Simulation summary

Task: estimate the r²SCAN result for Ru₂Tm₃Ge₃ (Cmcm, no. 63).
Answer: L* value 72, CIE 1976 a* coordinate 1, CIE b* 1 and C* (CIELAB color) 1

Measurements on PbO (tetragonal alpha-PbO, P4/nmm) find a band gap of 1.9 eV (optical measurement).
Q: What does r²SCAN+rVV10 give for PbO (Aem2)?
A: The theoretical energy gap is 2.06 eV.

Q: What does r²SCAN give for Al₂MgS₄ (Pnma, no. 62)?
A: The rate of change of the band gap with pressure is -15.6 meV/GPa, the theoretical bandgap volume deformation potential αV is 1.10 eV, the theoretical logarithmic volume derivative of the minimum direct bandgap is 1.05 eV and the bulk modulus −V(∂P/∂V) is 70.4 GPa.

Task: estimate the r²SCAN result for Ag4Al3 (P-1).
Answer: ωp 6.54 eV, rms electron group velocity at EF 11.0 ×10⁵ m/s, ρλ 13.2 ×10⁻¹⁶ Ω m², minimum plasma energy ħω_p 5.97 eV, maximum Drude plasma frequency 7.15 eV and product of resistivity and electron mean free path along the most favourable axis 11.2 ×10⁻¹⁶ Ω m²